Computed values

| crystal | space group | case | theory | remark | least direct gap by G0W0 from r2SCAN [eV] | excess of the least direct gap over the band gap by G0W0 from r2SCAN [eV] | experimental value |
|---|---|---|---|---|---|---|---|
| La<sub>2</sub>O<sub>2</sub>Te | I4/mmm | start: r²SCAN | G0W0 from r2SCAN | - | 3.93 | 0.60 | - |
| IrTaO<sub>4</sub> | I4<sub>1</sub>md | start: r²SCAN | G0W0 from r2SCAN | - | 2.30 | 0.00 | - |
| triclinic Er₆PtCl₁₀ | P1̄, #2 | start: r²SCAN | G0W0 from r2SCAN | 4f levels left out | 1.77 | 0.17 | - |
| normal spinel MgAl<sub>2</sub>O<sub>4</sub> | - | - | G0W0 from r2SCAN | - | 8.80 | 0.00 | - |
| BN | P63mc | start: r²SCAN | G0W0 from r2SCAN | - | 9.98 | 2.21 | BN (hexagonal (h-BN), P63/mmc): smallest direct gap 6.45 eV (film, doped, 300 K, photocurrent excitation spectroscopy) |
| Al2VO4(PO4) | C2 | - | G0W0 from r2SCAN | - | 7.33 | 0.09 | - |
| MgBeTe2 | Pna21 | start: r²SCAN | G0W0 from r2SCAN | - | 3.96 | 0.00 | - |
| monoclinic K₆NiPtH₂S₄O₁₂Cl₄ | Cm | start: r²SCAN | G0W0 from r2SCAN | - | 4.06 | 0.01 | - |
| YLF (LiYF<sub>4</sub>) | - | - | G0W0 from r2SCAN | - | 12.62 | 0.03 | band gap 10.0 eV (scheelite) |
| β-B<sub>2</sub>O<sub>3</sub> | - | - | G0W0 from r2SCAN | - | 12.36 | 0.27 | - |